DFT results

Ga2O3 in R3m, on the lattice of Al2O3
functional: WC
calculated band gap: 3.05 eV
experimental value: unstrained Ga2O3 (beta, monoclinic, C2/m): band gap 4.6 eV (powder, 300 K, diffuse reflectance)

Ru2LaKO6 in P4/mmm, -2.4% uniaxial strain along [001]
functional: PBE
calculated band gap: 0.00 eV